Computed values

1. alpha-iron disilicide: PBEsol volume 12 Å³ per atom [lab value: volume = 12.88 Å³/atom (diffraction)]
2. InPbI$_3$ (Cmcm): PBEsol volume 39 Å³ per atom
3. InF3 (P-3m1), at 12 GPa: LDA volume 11 Å³ per atom [lab value: InF3 (R-3c) at ambient pressure: volume = 15.19 Å³/atom (diffraction)]
4. aluminum orthoarsenate (I$\bar{4}$): PBE volume 17 Å³ per atom [lab value: AlAsO4 (P3121): volume = 13.63 Å³/atom (293 K, diffraction)]
5. WC-type molybdenum mononitride: r2SCAN volume 10 Å³ per atom [lab value: MoN (P63mc): volume = 10.01 Å³/atom (diffraction)]
6. GeSi$_3$O$_8$ (Cmmm): PBEsol volume 8 Å³ per atom
7. Sn$_3$Si (R3m): PET-MAD-S 1.6 (machine-learned potential) volume 31 Å³ per atom
8. MnCoPdNi (Pmm2): r2SCAN volume 13 Å³ per atom